We ran PET-MAD-S 1.6+D3(BJ) (machine-learned potential) on Hg₄SSe₃ (P4̄3m) (biaxially strained by -2.4% in the (001) plane) and found that its volume is 28.1 Å³ per atom.
We ran MACE-MPA-0 (machine-learned potential) on HfGe2Si3N8 (Pm) (+1.6% biaxial strain in the (100) plane) and found that its volume is 12.4 Å³ per atom.
We ran GFN1-xTB (tight binding) on a 2D slab of MoSe₄W (ε_yy = +2.25%, other strain components zero, y in-plane and ⊥ shortest lattice vector) and found that its energy relative to the unstrained cell is 4.371 meV/atom and its uniaxial stress, positive in tension is 1.900 N/m.
When MnCo2Pd (Pmm2) (on the lattice of MnCo2Ni) is calculated with LDA, the net moment is 0.93 μB per atom.
When AlCo₃SiY (P6̄m2) is calculated with MACE-MPA-0 (machine-learned potential), the energy relative to the P63/mmc order is -12.42 meV/atom.
We ran HSE06@PBE on β-Ge₃N₄ and found that its calculated band gap is 3.30 eV.
We ran PBEsol on L12 Fe₃Pd (Pm3̄m) and found that its volume is 12.4 Å³ per atom. In experiments on it, the volume is 13.91 Å³/atom (diffraction).
We ran AM05 on CuAu-I AlAs₂Ga and found that its volume is 22.9 Å³ per atom.
When CuC₅N₃H₄S (P2₁) (+1% biaxial strain in (001), no Poisson relaxation) is calculated with r2SCAN+D3(BJ) (remark: doubtful), the hole mass (harmonic mean over directions) is 2.076 m_e.
When Hg₄S₂SeTe (P3m1) (P3m1-ordered, unlike-pair fraction 10%) is calculated with PBE, the volume is 30.6 Å³ per atom.
We ran HSE06@PBE on wurtzite AlN (under uniaxial strain of +1.5% in the [112̄0] direction, other dimensions fixed) and found that its calculated smallest direct gap is 5.352 eV. In experiments on unstrained AlN (adamantine, P63mc), the band gap is 6.2 eV (300 K).
We ran SevenNet-0 (machine-learned potential) on MoN₂W (P3m1) and found that its elastic constant C44 is 4.37 GPa.
When AlN₂Sc (P6̄m2) (constrained to the InAlN₂ lattice) is calculated with PBE+D3(BJ)-ATM+SOC, the calculated smallest direct gap is 1.403 eV.
We ran SCAN on infinite-layer CaFeO₂ (P4/mmm) (constrained to the CaCuO₂ lattice) and found that its calculated band gap is 0.00 eV.
When WS2 (P21/c) is calculated with PW91, the density of states within about 0.4 eV of the Fermi level is 0.260 states/eV per atom.
We ran PBEsol on BrClCu₂ (Amm2) and found that its volume is 17.1 Å³ per atom.
We ran r2SCAN on Ni2CuSn (Amm2) (+1.12% shear strain between [010] and [001]) and found that its density of states within about 0.2 eV of the Fermi level is 0.577 states/eV per atom, its energy relative to the unstrained cell is 0.265 meV/atom and its shear stress is 0.607 GPa.
When B2 MnV (under +3.6% shear between [001] and [110]) is calculated with PBEsol, the mean Fermi velocity is 5.031 10⁵ m/s, the energy relative to the unstrained cell is 4.803 meV/atom and the shear stress is 3.605 GPa.
When hexagonal close-packed La is calculated with AM05 (remark: without LO-TO splitting), the top optical phonon is 81 cm⁻¹.
When AlO₆Sr₂V (P4/mmm) is calculated with PBEsol, the volume is 10.9 Å³ per atom.
When CGeSn₂ (P3m1) is calculated with PET-OMAD-S (machine-learned potential), the lowest optical phonon at the zone centre (negative if imaginary) is 57.52 cm⁻¹.
We ran PBEsol on B2 AlNi and found that its bulk modulus is 174 GPa. As measured, it has a bulk modulus of 166 GPa.
When Co (Fm3̄m) (biaxially strained by +1.2% in the (001) plane) is calculated with PET-OMat-S (machine-learned potential), the energy relative to the unstrained cell is 2.219 meV/atom and the mean in-plane stress, positive in tension is 2.616 GPa.
When V2Pd2AgSb4 (I4/mmm) is calculated with PBE, the largest spin moment on one atom is 2.580 μB.